Benchmark for Si6O11(C4H10N2)(OH)2 (C2/c)

Volume. Calculations give 11.88 Å³/atom with hybrid DFT (HSE06) and 9.84 Å³/atom with r²SCAN+rVV10. In the lab it is 10.09 Å³/atom (diffraction).